{"formula": "RhCo2Ni2Al5", "sg": "P4/mmm", "xc": "HISS", "remark": "without LO-TO splitting", "highest phonon wavenumber at q = 0 (without LO–TO splitting) [cm⁻¹]": 454}
{"formula": "dhcp Al", "sg": "P63/mmc", "case": "+2.25% biaxial strain in the (0001) plane", "xc": "DFT-PBEsol", "remark": "without LO-TO splitting", "highest phonon wavenumber at q = 0 (without LO–TO splitting) [cm⁻¹]": 327}
{"formula": "Al5Rh4Ta", "sg": "P4/mmm, #123", "xc": "PET-OMAD-S (machine-learned potential)", "remark": "without LO-TO splitting", "highest phonon wavenumber at q = 0 (without LO–TO splitting) [cm⁻¹]": 386}
{"formula": "C2PbSiTi4", "sg": "P-6m2, #187", "xc": "DFT-PBEsol", "remark": "without LO-TO splitting", "highest phonon wavenumber at q = 0 (without LO–TO splitting) [cm⁻¹]": 630}
{"formula": "PoZr", "sg": "P63/mmc, #194", "case": "+1% strain applied along the [1-100] axis", "xc": "DFT (r2SCAN)", "remark": "without LO-TO splitting", "highest phonon wavenumber at q = 0 (without LO–TO splitting) [cm⁻¹]": 166}
{"formula": "AgNi2Sn", "sg": "Ama2, #40", "xc": "DFT-PBEsol", "remark": "without LO-TO splitting", "highest phonon wavenumber at q = 0 (without LO–TO splitting) [cm⁻¹]": 230}
{"formula": "CrCu2Fe5", "sg": "I4/mmm, #139", "xc": "MACE-MPA-0 (machine-learned potential)", "remark": "without LO-TO splitting", "highest phonon wavenumber at q = 0 (without LO–TO splitting) [cm⁻¹]": 238}
{"formula": "FeCoPd4", "sg": "P21/m", "xc": "PET-OMat-S (machine-learned potential)", "remark": "without LO-TO splitting", "highest phonon wavenumber at q = 0 (without LO–TO splitting) [cm⁻¹]": 223}
{"formula": "AgAl3Ti2", "sg": "P63/mmc, #194", "xc": "PET-OMat-S (machine-learned potential)", "remark": "without LO-TO splitting", "highest phonon wavenumber at q = 0 (without LO–TO splitting) [cm⁻¹]": 490}
{"formula": "PbAg2AlSe4", "sg": "I222", "xc": "PET-OMat-S (machine-learned potential)", "remark": "without LO-TO splitting", "highest phonon wavenumber at q = 0 (without LO–TO splitting) [cm⁻¹]": 336}
{"formula": "Ag2Al6Cu", "sg": "Immm, #71", "xc": "DFT-PBEsol", "remark": "without LO-TO splitting", "highest phonon wavenumber at q = 0 (without LO–TO splitting) [cm⁻¹]": 301}
{"formula": "Cu3SSe3V", "sg": "R3m, #160", "xc": "HSE12s", "remark": "without LO-TO splitting", "highest phonon wavenumber at q = 0 (without LO–TO splitting) [cm⁻¹]": 455}
{"formula": "C6H7NO3", "sg": "P21/m, #11", "case": "external pressure of 3 GPa", "xc": "rVV10", "remark": "without LO-TO splitting", "highest phonon wavenumber at q = 0 (without LO–TO splitting) [cm⁻¹]": 3188}
{"formula": "Ga2La", "sg": "P6/mmm, #191", "case": "-2% strain applied along the [1-100] axis", "xc": "SG4", "remark": "without LO-TO splitting", "highest phonon wavenumber at q = 0 (without LO–TO splitting) [cm⁻¹]": 259}
{"formula": "Hf2Rh6C", "sg": "Fm-3m", "xc": "PET-OMat-S (machine-learned potential)", "remark": "without LO-TO splitting", "highest phonon wavenumber at q = 0 (without LO–TO splitting) [cm⁻¹]": 555}
{"formula": "willemite-type GeO4Zn2", "case": "-1% strain applied along the [0001] axis", "xc": "PET-OMAD-S+D3(BJ) (machine-learned potential)", "remark": "without LO-TO splitting", "highest phonon wavenumber at q = 0 (without LO–TO splitting) [cm⁻¹]": 782, "observed": "unstrained GeO4Zn2 (R-3): highest zone-centre phonon = 802 cm⁻¹ (micro-Raman)"}
{"formula": "In3IrNb3Pd", "sg": "P-6, #174", "xc": "SevenNet-l3i5 (machine-learned potential)", "remark": "without LO-TO splitting", "highest phonon wavenumber at q = 0 (without LO–TO splitting) [cm⁻¹]": 204}
{"formula": "AuBiMg", "sg": "P3m1, #156", "xc": "MACE-MPA-0 (machine-learned potential)", "remark": "without LO-TO splitting", "highest phonon wavenumber at q = 0 (without LO–TO splitting) [cm⁻¹]": 216}
{"formula": "VFePdNi", "sg": "P2/m", "xc": "SevenNet-0 (machine-learned potential)", "remark": "without LO-TO splitting", "highest phonon wavenumber at q = 0 (without LO–TO splitting) [cm⁻¹]": 257}
{"formula": "Co2Ge3Sc2", "sg": "Cmcm, #63", "xc": "PET-OMat-S (machine-learned potential)", "remark": "without LO-TO splitting", "highest phonon wavenumber at q = 0 (without LO–TO splitting) [cm⁻¹]": 298}
{"formula": "SSe4Sn7Te2", "sg": "R-3m, #166", "xc": "MACE-MPA-0 (machine-learned potential)", "remark": "without LO-TO splitting", "highest phonon wavenumber at q = 0 (without LO–TO splitting) [cm⁻¹]": 191}
{"formula": "Br6In2NaY", "sg": "R3, #146", "xc": "DFT-PBEsol", "remark": "without LO-TO splitting", "highest phonon wavenumber at q = 0 (without LO–TO splitting) [cm⁻¹]": 187}
{"formula": "C5H4N2O2", "sg": "P21/m, #11", "case": "external pressure of 2 GPa", "xc": "rVV10", "remark": "without LO-TO splitting", "highest phonon wavenumber at q = 0 (without LO–TO splitting) [cm⁻¹]": 3215}
{"formula": "Sb2U", "sg": "Pnma, #62", "xc": "DFT-PBEsol", "remark": "without LO-TO splitting", "highest phonon wavenumber at q = 0 (without LO–TO splitting) [cm⁻¹]": 164}
{"formula": "Ti3PtO", "sg": "Pm-3m", "xc": "DFT-PBEsol", "remark": "without LO-TO splitting", "highest phonon wavenumber at q = 0 (without LO–TO splitting) [cm⁻¹]": 638}
{"formula": "BiFPbSe2", "sg": "P4/nmm, #129", "xc": "DFT-PBEsol", "remark": "without LO-TO splitting", "highest phonon wavenumber at q = 0 (without LO–TO splitting) [cm⁻¹]": 280}
{"formula": "BiIn2LaSe4", "sg": "P2/m, #10", "xc": "SOGGA", "remark": "without LO-TO splitting", "highest phonon wavenumber at q = 0 (without LO–TO splitting) [cm⁻¹]": 157}
{"formula": "MoZr7", "sg": "P4/mmm, #123", "xc": "PET-OMAD-S (machine-learned potential)", "remark": "without LO-TO splitting", "highest phonon wavenumber at q = 0 (without LO–TO splitting) [cm⁻¹]": 186}
{"formula": "FKO3SiSr", "sg": "P-6m2, #187", "xc": "DFT-PBEsol", "remark": "without LO-TO splitting", "highest phonon wavenumber at q = 0 (without LO–TO splitting) [cm⁻¹]": 1110}
{"formula": "BInNbTa", "sg": "P-3m1, #164", "xc": "DFT (r2SCAN)", "remark": "without LO-TO splitting", "highest phonon wavenumber at q = 0 (without LO–TO splitting) [cm⁻¹]": 696}
{"formula": "C4H3Cl2NS", "sg": "P21/c, #14", "xc": "rVV10", "remark": "without LO-TO splitting", "highest phonon wavenumber at q = 0 (without LO–TO splitting) [cm⁻¹]": 3147}
{"formula": "Li2MgS4Ti", "sg": "I-4, #82", "xc": "PET-MAD-S 1.6 (machine-learned potential)", "remark": "without LO-TO splitting", "highest phonon wavenumber at q = 0 (without LO–TO splitting) [cm⁻¹]": 412}